Calculated properties

Within DFT (LDA), Zr3S2Se4 (P-3m1) (-1% biaxial strain in the (0001) plane) is found to have a volume of 23 Å³ per atom.
Measurements on Ga1 Ti3 (P63/mmc) find a volume of 16.54 Å³/atom (diffraction). Within r²SCAN-L, cubic Ga1 Ti3 (#221) is found to have a volume of 16 Å³ per atom.
rhombohedral Ni1 O2 Pd1 (#166) (+1% (0001) biaxial strain) was studied in MACE-MPA-0 (machine-learned potential), where its volume equals 12 Å³ per atom.
Within DFT (r2SCAN), rhombohedral Be1 S3 Zn2 (#160) is found to have a volume of 18 Å³ per atom.